Compound & Space group & Theory & Remark & Result & measured \\
\hline
kyanite-type Al2GeO5 & P-1 & r2SCAN & - & calculated least direct gap 4.97 eV & - \\
Pt2RbSe3 & R-3m & r2SCAN+rVV10 & - & calculated least direct gap 1.12 eV; calculated band gap with spin-orbit coupling 0.96 eV & - \\
B2GaO6Sc & R-3 & r2SCAN & - & calculated least direct gap 5.14 eV & - \\
Sr5(AsO4)3F & P63/m & r2SCAN & - & calculated least direct gap 4.97 eV & - \\
InK3P2 & Ibam & r2SCAN+rVV10 & - & calculated least direct gap 1.24 eV & - \\
GeO9Rb2Si3 & P63/m & r2SCAN & - & calculated least direct gap 5.49 eV & - \\
MgNiF4 & I41md & r2SCAN+U & - & calculated least direct gap 5.21 eV & - \\
HgGa4P4Se & R3m & r2SCAN & - & calculated least direct gap 1.20 eV; calculated band gap with spin-orbit coupling 1.09 eV & - \\
BPrS3 & Pna21 & r2SCAN & 4f levels left out & calculated least direct gap 2.79 eV & - \\
BiGeInO5 & C2/c & r2SCAN & - & calculated least direct gap 3.23 eV; calculated band gap with spin-orbit coupling 2.82 eV & - \\
BiMgO5V & P21/c & r2SCAN & - & calculated least direct gap 3.50 eV; calculated band gap with spin-orbit coupling 3.36 eV & - \\
Cl4Cs2Yb & I4/mmm & r2SCAN+rVV10 & - & calculated least direct gap 0.70 eV; calculated band gap with spin-orbit coupling 0.19 eV & - \\
tellurium dioxide & Ima2 & r2SCAN & - & calculated least direct gap 3.30 eV; calculated band gap with spin-orbit coupling 3.07 eV & TeO2 (alpha-TeO2 (paratellurite), P41212): smallest direct gap 3.79 eV (powder, diffuse reflectance spectroscopy); TeO2 (α, P41212): optical gap 3.75 eV \\
Y2RuO6 & P21/c & r2SCAN & - & calculated least direct gap 0.20 eV & - \\
Ge5Te4Se & C2/m & r2SCAN+rVV10 & - & calculated least direct gap 0.13 eV; calculated band gap with spin-orbit coupling 0.00 eV & - \\
Cd3Te2S & P3m1 & r2SCAN+rVV10 & - & calculated least direct gap 0.55 eV; calculated band gap with spin-orbit coupling 0.29 eV & - \\